First-principles data

VMoZn6 in P4/mmm (+2.4% biaxial strain in the (100) plane) was studied in GGA-PBE, where its electronic DOS in a window of about ±0.2 eV centered on the Fermi energy equals 0.325 states/eV per atom.
CuSn2ZnO4 in P4mm (at 4 GPa) was studied in r²SCAN, where its electronic DOS in a window of about ±0.2 eV centered on the Fermi energy equals 0.199 states/eV per atom.
Within GGA-PBE, LaBrCl2 in Pm (-1.5% uniaxial strain along [100]) is found to have a ΔE vs. the undeformed cell of 0.605 meV atom⁻¹ and a tension-positive uniaxial stress of -0.449 GPa.
Within BLYP, Ga6SbBi5 in Cm (-3% uniaxial strain along [010]) is found to have a computed energy gap of 0.00 eV.
Within GGA-PBE, spinel CdCr2S4 in Fd-3m (+0.75% biaxial strain in the (001) plane) is found to have a net magnetic moment μ of 0.86 μB per atom. Measurements on unstrained CdCr2S4 (Fd-3m) find a saturation moment per atom of 0.8571 μB.
KNbS3 in R3m was studied in SevenNet-0 (machine-learned potential), where its atomic volume equals 24.8 Å^3/atom.
CaCeCuO4 in Aem2 (-1% biaxial strain in the (001) plane) was studied in LDA, where its atomic volume equals 11.8 Å^3/atom.
Within GGA-PBE, AuCr2RuO4 in C2/m (remark: not the ground state) is found to have a density of 8.261 g/cm^3, a mean NN distance of 2.005 Å, a lattice constant a of 12.41 Å, a unit cell dimension b of 2.953 Å, a unit-cell parameter c of 5.160 Å and a cell angle beta (conventional cell) of 97.93 degrees.